Calculated properties

Within PBEsol+DMFT at 600 K with a fixed double counting, SmFe4Al8 (P1, no. 1) (double counting: fixed, kelvin: 600) (remark: 4f levels left out) is found to have a magnetic ions' share of the states at the poorer edge of the gap by DMFT, taken as 0 if there is no gap or a wide band sets it of 0.00 %.

Mn2Fe3F13 (Cmmm, no. 65) was studied in r²SCAN+U, where its shear modulus equals 36 GPa and its Young's modulus equals 95 GPa.

Mg3FeInN4 (Pna21, no. 33) was studied in DFT (r2SCAN), where its calculated band gap equals 1.24 eV.

Within r²SCAN+rVV10, Cu2SnPS4F (P21, no. 4) is found to have a calculated least direct gap of 1.56 eV.

Mn5FeIr2 (P4/mmm, no. 123) was studied in DFT (r2SCAN), where its volume equals 13.6 Å³ per atom.

A (0 0 1)-oriented surface of I2O5 (iodine(V) oxide) (P21/c, no. 14) was studied in DFT (r2SCAN), where its ionization energy equals 7.59 eV.

Within DFT (r2SCAN), Zr2AgSi (I4/mmm) is found to have a magnetic moment of 0.00 μB per atom.

CrVF8 (P21/c, no. 14) was studied in r²SCAN+U, where its density equals 3.13 g/cm³ and its energy above competing phases equals 3 meV/atom.

Within r²SCANh, spinel tritin tetranitride is found to have a calculated least direct gap of 1.69 eV and a density of 7.51 g/cm³. Measurements on Sn3N4 (Fd-3m) find a band gap of 1.6 eV (γ, spinel, direct, approximate) and a density of 7.42 g/cm³ (γ, spinel).

Ta5B3 (I4/mcm) was studied in DFT (r2SCAN), where its volume equals 13.1 Å³ per atom.

BiSbSe4 (P-1, no. 2) was studied in r²SCAN+rVV10, where its magnetic moment equals 0.00 μB per atom.

Si2BAs (Pna21, no. 33) was studied in HSE06 with spin-orbit coupling, where its excess of the least direct gap over the band gap by HSE06 with spin-orbit coupling equals 0.00 eV and its narrowing of HSE06's band gap by spin-orbit coupling equals 0.02 eV.

GaBS3 (R-3c, no. 167) was studied in hybrid DFT (HSE06), where its calculated band gap equals 0.79 eV.

CrFe3As3 (C2/m, no. 12) was studied in r²SCAN+rVV10, where its magnetic moment equals 0.00 μB per atom.

Ni2Pd3Au (Amm2, no. 38) (double counting: fixed, kelvin: 600) was studied in PBEsol+DMFT at 600 K with a fixed double counting, paramagnetic, where its paramagnet's gap by DMFT equals 0.0 eV, its mass enhancement by DMFT equals 2.20, its electronic heat capacity coefficient γ by DMFT, per formula unit equals 69.8 mJ/(mol K²), its paramagnet's largest lasting local moment along one axis by DMFT equals 0.70 μB and its largest instantaneous local moment along one axis by DMFT equals 1.07 μB.

CoPd2Au6Zn9 (P-31m, no. 162) was studied in DFT (r2SCAN), where its shear modulus equals 21 GPa and its Young's modulus equals 61 GPa.

Ga2HfO5 (Pbam) was studied in DFT (r2SCAN), where its calculated least direct gap equals 4.34 eV.

Within r²SCAN+rVV10, CaIn4S5 (Imm2, no. 44) is found to have a volume of 22.7 Å³ per atom.

ScGa2CrSe6 (P3m1, no. 156) was studied in r²SCAN+rVV10, where its formation energy equals -1.03 eV per atom.

Within r²SCAN+rVV10, InP (indium monophosphide) is found to have a formation energy of -0.35 eV per atom. In the lab, it shows a formation enthalpy of -88.7 kJ/mol (298 K).

Within DFT (r2SCAN), MnAs2O6 (P-31m, no. 162) is found to have a formation energy of -1.53 eV per atom.

A (1 1 6)-oriented surface of Zr3Co2Pd2Sn3 (I-4m2, no. 119) was studied in DFT (r2SCAN), where its work function equals 4.13 eV.

zinc-blende lithium iodide (F-43m, no. 216) was studied in DFT (r2SCAN), where its volume equals 32.9 Å³ per atom. In experiments on LiI (Fm-3m), the volume is 27.00 Å³/atom (diffraction).

Within DFT (r2SCAN), Na5LiB6O12 (P1, no. 1) is found to have a density of 3.17 g/cm³, an energy above competing phases of 79 meV/atom and a cohesive energy of 5.64 eV/atom.

TiTa2O7 (P-1) was studied in r²SCAN+rVV10, where its density equals 7.57 g/cm³, its energy above competing phases equals 30 meV/atom and its cohesive energy equals 7.33 eV/atom.

Within r²SCAN+rVV10, Cu3SnO4 (C2/m, no. 12) is found to have a magnetic moment of 0.00 μB per atom.

CrNbN (P4/nmm, no. 129) (double counting: fixed, bands: pbesol, kelvin: 600) was studied in PBEsol+DMFT at 600 K with a fixed double counting, paramagnetic, where its paramagnet's gap by DMFT equals 0.0 eV, its mass enhancement by DMFT equals 1.19, its electronic heat capacity coefficient γ by DMFT, per formula unit equals 2.9 mJ/(mol K²), its paramagnet's largest lasting local moment along one axis by DMFT equals 0.10 μB and its largest instantaneous local moment along one axis by DMFT equals 1.90 μB.

Within r²SCAN+rVV10, a (3 3 1)-oriented surface of PbO2 (plumbic oxide) (Fm-3m, no. 225) is found to have a surface energy of 0.93 J/m².

BaAgCuSiSe4 (I-4, no. 82) was studied in r²SCAN+rVV10, where its formation energy equals -0.90 eV per atom.

Within DFT-PBEsol, a (10-11)-oriented surface of FeCo3Ni3B3 (P63mc, no. 186) is found to have a surface energy of 2.86 J/m².

Y2Sc2ZrP3 (I4mm, no. 107) was studied in r²SCAN+rVV10 (remark: the magnetic order is undecided), where its largest atomic moment equals 0.22 μB, its magnetisation equals 0.00 T, its size of the spin polarisation at Fermi level equals 15 % and its lead of parallel spins over the best other order equals 0.0 meV per magnetic atom.

Within DFT (r2SCAN), Ca2ZrO4 (Pbam, no. 55) is found to have a bulk modulus of 134 GPa.